Compound; Symmetry; System; Functional; Remark; Electron effective mass m* [m₀]; experiment
ordered Ge₀.₂₅Si₀.₇₅O₂; C2/m; +1% axial strain in the [001] direction; r2SCAN; -; 0.48; -
GeSi₅; Pmma; uniaxial [010] strain of -2.4%, laterally clamped; PBE; doubtful; 0.29; -
MgPb5Se3Te3; P3m1; -; PBEsol; -; 0.38; -
Ru2Si3; Pbcn; -; PBEsol; -; 1.30; electron mass = 3.9 m_e (orthorhombic, Hall mobility and Seebeck)
Cd₃TeO₆; P2₁/c; +1% (001) biaxial strain; PBEsol; -; 0.16; -
In3GaAlP5; R3m; -; PBEsol; -; 0.10; -
ordered Ge₂.₅Si₀.₅N₄; R-3m; -3.6% axial strain in the [1-100] direction; PBEsol; -; 0.36; -
zinc tin oxide ZnSnO₃; R32; -; PBE+D3(BJ); -; 0.16; -
HfZr3S8; P-4m2; -; revPBE; -; 0.20; -
HfSi2N4; R3m; on the lattice of GeSi2N4; LDA; -; 0.45; -
cadmium thiogallate (CdGa₂S₄); -; -; PBE; -; 0.21; electron mass = 0.19 m_e (single crystal, in the basal plane, 10 K, analysis of measured exciton spectra)
yttrium scandium gallium nitride YScGaN₃; I4mm; -; PBE; -; 0.17; -